First-principles data

* hydrogen fluoride (No. 225), at 1.5 GPa: r²SCAN+rVV10 cell parameter a 3.424 Å, crystal density 3.309 g/cc, mean nearest-neighbour (NN) spacing 1.712 Å, average nearest-neighbor distance at the 6-coordinate F site 1.712 Å [experiment: HF (solid, Cmc21) at ambient pressure: density = 1.658 g/cm³ (176 K)]
* ZnBeSeTe (No. 156): HSE06 hybrid DFT cell parameter a 4.003 Å, lattice parameter c 19.73 Å, crystal density 5.111 g/cc, mean nearest-neighbour (NN) spacing 2.400 Å
* HfTiGe2O8 (No. 82), +0.8% biaxial strain in the (001) plane: r2SCAN meta-GGA cell parameter a 4.817 Å, lattice parameter c 10.30 Å, crystal density 6.939 g/cc, mean nearest-neighbour (NN) spacing 1.831 Å, minimum first-shell distance around Hf 2.100 Å, maximum distance from Hf to its first-shell neighbors 2.250 Å
* PbSn2Se2Te (No. 36): GGA-PBEsol cell parameter a 18.34 Å, length of lattice vector b 6.209 Å, lattice parameter c 6.216 Å, crystal density 6.852 g/cc, mean nearest-neighbour (NN) spacing 2.931 Å
* CoPd4Ni2Cu (No. 99), +1% biaxial strain in the (001) plane: GGA-PBEsol cell parameter a 2.698 Å, lattice parameter c 14.08 Å, crystal density 10.78 g/cc, mean nearest-neighbour (NN) spacing 2.586 Å, minimum first-shell distance around Pd 2.577 Å, maximum distance from Pd to its first-shell neighbors 2.698 Å
* TlH2N (No. 11), +1% biaxial strain in the (001) plane: r²SCAN+rVV10 (remark: doubtful: a label or description may not fit the structure that was computed) cell parameter a 5.587 Å, lattice parameter c 5.591 Å, crystal density 6.840 g/cc, ε_zz (z normal to the (001) plane) -0.364 %
* Hf3Ti3CoSeS (No. 174), -1.6% biaxial strain in the (0001) plane: r2SCAN meta-GGA cell parameter a 6.920 Å, lattice parameter c 3.480 Å, crystal density 9.769 g/cc, mean nearest-neighbour (NN) spacing 2.559 Å, minimum first-shell distance around Se 2.689 Å, maximum distance from Se to its first-shell neighbors 2.766 Å
* Ag7In3 (No. 12): r2SCAN meta-GGA cell parameter a 15.17 Å, length of lattice vector b 4.245 Å, lattice parameter c 5.935 Å, crystal density 9.784 g/cc, mean nearest-neighbour (NN) spacing 2.917 Å, ∠(a, c) of the conventional cell 102.4 degrees
* Cs2Rb2Ag2PAs (No. 6): r2SCAN meta-GGA cell parameter a 6.529 Å, length of lattice vector b 6.279 Å, lattice parameter c 6.965 Å, crystal density 4.608 g/cc, mean nearest-neighbour (NN) spacing 3.040 Å, ∠(a, c) of the conventional cell 106.8 degrees
* RbNa5As2 (No. 71): HSE06 hybrid DFT cell parameter a 4.989 Å, length of lattice vector b 8.947 Å, lattice parameter c 11.48 Å, crystal density 2.270 g/cc, mean nearest-neighbour (NN) spacing 3.021 Å, minimum first-shell distance around Rb 3.808 Å
* C13H10N4O5 (C2), at 0.5 GPa: r²SCAN+D3(BJ) cell parameter a 20.21 Å, length of lattice vector b 4.700 Å, lattice parameter c 6.583 Å, crystal density 1.696 g/cc, mean nearest-neighbour (NN) spacing 1.147 Å, minimum first-shell distance around O 1.223 Å [experiment: C13H10N4O5 (C2): a = 20.95, b = 4.712, c = 6.715 Å (single crystal, single-crystal X-ray diffraction, on the paper's own axes)]
* Ti2Ag (No. 139): r2SCAN meta-GGA cell parameter a 2.938 Å, lattice parameter c 11.89 Å, crystal density 6.587 g/cc, mean nearest-neighbour (NN) spacing 2.832 Å [experiment: a = 2.96, c = 11.85 Å (MoSi2 type (C11b), converted to the accepted unit cell)]
* SnGeO3 (No. 148): r²SCAN+rVV10 cell parameter a 4.932 Å, lattice parameter c 20.72 Å, crystal density 5.462 g/cc, mean nearest-neighbour (NN) spacing 1.939 Å, minimum first-shell distance around O 1.889 Å, maximum distance from O to its first-shell neighbors 1.889 Å
* Sc2FeAlC (No. 123): r2SCAN meta-GGA cell parameter a 4.545 Å, lattice parameter c 3.639 Å, crystal density 4.081 g/cc, mean nearest-neighbour (NN) spacing 2.219 Å, minimum first-shell distance around Fe 1.820 Å, maximum distance from Fe to its first-shell neighbors 1.820 Å
* TaTiCo6 (I4mm): r2SCAN meta-GGA (remark: doubtful) cell parameter a 3.575 Å, lattice parameter c 14.89 Å, crystal density 10.16 g/cc, mean nearest-neighbour (NN) spacing 2.511 Å
* TiMo3Se2Te6 (No. 156): r²SCAN+rVV10 cell parameter a 3.532 Å, lattice parameter c 27.68 Å, crystal density 6.991 g/cc, mean nearest-neighbour (NN) spacing 2.671 Å